When LiCuFe2TeS3 [P222_1] is calculated with DFT-r2SCAN, the largest atomic magnetic moment is 3.44 Bohr magnetons, the magnetic polarization J is 0.00 T and the magnetic energy difference ΔE = E_other − E_FM (lowest-energy other order) is -368.3 meV per magnetic atom.
When Y6FeSb2 [P-62m] is calculated with DFT-r2SCAN, the largest atomic magnetic moment is 2.74 Bohr magnetons and the abs((N_↑ − N_↓)/(N_↑ + N_↓)) at E_F is 0.0 %.
We ran DFT-r2SCAN on YMnIr [Imma] and found that its largest atomic magnetic moment is 3.53 Bohr magnetons, its magnetic polarization J is 0.00 T, its abs((N_↑ − N_↓)/(N_↑ + N_↓)) at E_F is 0.0 % and its magnetic energy difference ΔE = E_other − E_FM (lowest-energy other order) is -131 meV per magnetic atom.
We ran DFT-r2SCAN on LuMnSi [Pnma] and found that its largest atomic magnetic moment is 3.49 Bohr magnetons, its magnetic polarization J is 0.00 T, its abs((N_↑ − N_↓)/(N_↑ + N_↓)) at E_F is 0.0 % and its magnetic energy difference ΔE = E_other − E_FM (lowest-energy other order) is -123 meV per magnetic atom. Experiment gives it an ordered moment of 2.18 μB (for Mn, 2 K, neutron diffraction).
When KLaCo2O6 [C2/c] is calculated with DFT-r2SCAN, the largest atomic magnetic moment is 2.76 Bohr magnetons, the magnetic polarization J is 0.00 T and the magnetic energy difference ΔE = E_other − E_FM (lowest-energy other order) is -367 meV per magnetic atom.
We ran r2SCAN+U on Sr3MnNb2O9 [P321] and found that its largest atomic magnetic moment is 4.16 Bohr magnetons, its magnetic polarization J is 0.00 T and its magnetic energy difference ΔE = E_other − E_FM (lowest-energy other order) is -4 meV per magnetic atom.
When calcium ferrite [Pna2_1] is calculated with r2SCAN+U, the largest atomic magnetic moment is 3.70 Bohr magnetons, the magnetic polarization J is 0.00 T and the magnetic energy difference ΔE = E_other − E_FM (lowest-energy other order) is -287 meV per magnetic atom. In experiments on CaFe2O4 (Pnma), the ordered moment is 4 μB (for Fe, 4.2 K).
We ran DFT-r2SCAN on Y5Mg [R32] and found that its largest atomic magnetic moment is 0.51 Bohr magnetons, its magnetic polarization J is 0.22 T, its abs((N_↑ − N_↓)/(N_↑ + N_↓)) at E_F is 6 % and its magnetic energy difference ΔE = E_other − E_FM (lowest-energy other order) is 35 meV per magnetic atom.
We ran r2SCAN+U on NaCo2F6 [C2] (remark: the magnetic order is undecided) and found that its largest atomic magnetic moment is 3.14 Bohr magnetons, its magnetic polarization J is 0.00 T and its magnetic energy difference ΔE = E_other − E_FM (lowest-energy other order) is -20 meV per magnetic atom.
When CrRh2O6 [P4_2/mnm] is calculated with DFT-r2SCAN, the largest atomic magnetic moment is 1.76 Bohr magnetons, the magnetic polarization J is 0.01 T, the abs((N_↑ − N_↓)/(N_↑ + N_↓)) at E_F is 9 % and the magnetic energy difference ΔE = E_other − E_FM (lowest-energy other order) is 30 meV per magnetic atom.
When NiPt2Zn [P4/mmm] is calculated with DFT-r2SCAN, the largest atomic magnetic moment is 0.89 Bohr magnetons, the magnetic polarization J is 0.26 T and the abs((N_↑ − N_↓)/(N_↑ + N_↓)) at E_F is 37 %.
We ran DFT-PBE on MnFeP4 [P2/m] and found that its largest atomic magnetic moment is 0.98 Bohr magnetons, its magnetic polarization J is 0.15 T, its abs((N_↑ − N_↓)/(N_↑ + N_↓)) at E_F is 100 % and its magnetic energy difference ΔE = E_other − E_FM (lowest-energy other order) is 16 meV per magnetic atom.
When Hf3Co4CuB2 [P4/mbm] is calculated with DFT-r2SCAN, the largest atomic magnetic moment is 1.15 Bohr magnetons, the magnetic polarization J is 0.36 T, the abs((N_↑ − N_↓)/(N_↑ + N_↓)) at E_F is 73 % and the magnetic energy difference ΔE = E_other − E_FM (lowest-energy other order) is 20.2 meV per magnetic atom.
When AgCrF3 [C2/c] is calculated with r2SCAN+U, the largest atomic magnetic moment is 3.08 Bohr magnetons, the magnetic polarization J is 0.00 T and the magnetic energy difference ΔE = E_other − E_FM (lowest-energy other order) is -11 meV per magnetic atom.
We ran DFT-r2SCAN on VFe2Ru [F-43m] and found that its largest atomic magnetic moment is 3.04 Bohr magnetons, its magnetic polarization J is 1.12 T, its abs((N_↑ − N_↓)/(N_↑ + N_↓)) at E_F is 34 % and its magnetic energy difference ΔE = E_other − E_FM (lowest-energy other order) is 88 meV per magnetic atom.
When K5CoO2S [P4/mmm] is calculated with r2SCAN+rVV10, the largest atomic magnetic moment is 1.68 Bohr magnetons, the magnetic polarization J is 0.00 T and the magnetic energy difference ΔE = E_other − E_FM (lowest-energy other order) is -6 meV per magnetic atom.
When BaMgMnBi2 [I-4m2] is calculated with DFT-r2SCAN, the largest atomic magnetic moment is 4.32 Bohr magnetons, the magnetic polarization J is 0.00 T and the magnetic energy difference ΔE = E_other − E_FM (lowest-energy other order) is -86 meV per magnetic atom.
We ran r2SCAN+rVV10 on NiFe2TiO6 [R-3] and found that its largest atomic magnetic moment is 3.70 Bohr magnetons, its magnetic polarization J is 0.00 T and its magnetic energy difference ΔE = E_other − E_FM (lowest-energy other order) is -263 meV per magnetic atom.
When Gd2CuP2 [P6_3/mmc] is calculated with DFT-r2SCAN, the largest atomic magnetic moment is 7.05 Bohr magnetons, the magnetic polarization J is 0.00 T, the abs((N_↑ − N_↓)/(N_↑ + N_↓)) at E_F is 0.0 % and the magnetic energy difference ΔE = E_other − E_FM (lowest-energy other order) is -6 meV per magnetic atom.
When Cr4MnGaSi2 [I4/mcm] is calculated with DFT-r2SCAN, the largest atomic magnetic moment is 2.69 Bohr magnetons, the magnetic polarization J is 0.30 T, the abs((N_↑ − N_↓)/(N_↑ + N_↓)) at E_F is 19 % and the magnetic energy difference ΔE = E_other − E_FM (lowest-energy other order) is -167 meV per magnetic atom.
When NbRh3B [Pm-3m] is calculated with DFT-r2SCAN, the largest atomic magnetic moment is 0.75 Bohr magnetons, the magnetic polarization J is 0.17 T, the abs((N_↑ − N_↓)/(N_↑ + N_↓)) at E_F is 92 % and the magnetic energy difference ΔE = E_other − E_FM (lowest-energy other order) is 0.0 meV per magnetic atom.
When Na4VO4 [P-1] is calculated with DFT-r2SCAN, the largest atomic magnetic moment is 0.68 Bohr magnetons, the magnetic polarization J is 0.00 T and the magnetic energy difference ΔE = E_other − E_FM (lowest-energy other order) is -2 meV per magnetic atom.
We ran r2SCAN+U on Sr2FeRuO6 [I4/m] and found that its largest atomic magnetic moment is 3.95 Bohr magnetons, its magnetic polarization J is 0.00 T and its magnetic energy difference ΔE = E_other − E_FM (lowest-energy other order) is -60 meV per magnetic atom.
When Li2Co2(PO4)(P2O7) [P1] is calculated with r2SCAN+U, the largest atomic magnetic moment is 3.02 Bohr magnetons, the magnetic polarization J is 0.00 T and the magnetic energy difference ΔE = E_other − E_FM (lowest-energy other order) is -6 meV per magnetic atom.
We ran DFT-r2SCAN on Cu3ZrF13 [Cm] and found that its largest atomic magnetic moment is 1.17 Bohr magnetons, its magnetic polarization J is 0.00 T and its magnetic energy difference ΔE = E_other − E_FM (lowest-energy other order) is -205 meV per magnetic atom.
When MgGaCrO4 [P-4m2] is calculated with r2SCAN+U, the largest atomic magnetic moment is 2.45 Bohr magnetons, the magnetic polarization J is 0.00 T and the magnetic energy difference ΔE = E_other − E_FM (lowest-energy other order) is -18 meV per magnetic atom.
We ran DFT-r2SCAN on YNiMn2O6 [Pc] and found that its largest atomic magnetic moment is 3.19 Bohr magnetons and its magnetic energy difference ΔE = E_other − E_FM (lowest-energy other order) is -49 meV per magnetic atom.
When SrNiPt [Imma] is calculated with DFT-r2SCAN, the largest atomic magnetic moment is 0.25 Bohr magnetons, the magnetic polarization J is 0.05 T, the abs((N_↑ − N_↓)/(N_↑ + N_↓)) at E_F is 2 % and the magnetic energy difference ΔE = E_other − E_FM (lowest-energy other order) is 1 meV per magnetic atom.
We ran r2SCAN+rVV10 on Eu(OH)2Br [P2_1/m] (remark: the magnetic order is undecided) and found that its largest atomic magnetic moment is 6.02 Bohr magnetons, its magnetic polarization J is 0.91 T, its abs((N_↑ − N_↓)/(N_↑ + N_↓)) at E_F is 74 % and its magnetic energy difference ΔE = E_other − E_FM (lowest-energy other order) is 0.0 meV per magnetic atom.
We ran DFT-r2SCAN on Na2CaCuF7 [Imma] and found that its largest atomic magnetic moment is 1.17 Bohr magnetons, its magnetic polarization J is 0.00 T and its magnetic energy difference ΔE = E_other − E_FM (lowest-energy other order) is -185 meV per magnetic atom.
When Gd4Te7 [P-4m2] is calculated with r2SCAN+rVV10 (remark: the magnetic order is undecided), the largest atomic magnetic moment is 7.06 Bohr magnetons and the abs((N_↑ − N_↓)/(N_↑ + N_↓)) at E_F is 5 %.
We ran r2SCAN+U on CrTcF6 [R-3] and found that its largest atomic magnetic moment is 2.51 Bohr magnetons, its magnetic polarization J is 0.12 T, its abs((N_↑ − N_↓)/(N_↑ + N_↓)) at E_F is 100 % and its magnetic energy difference ΔE = E_other − E_FM (lowest-energy other order) is -44 meV per magnetic atom.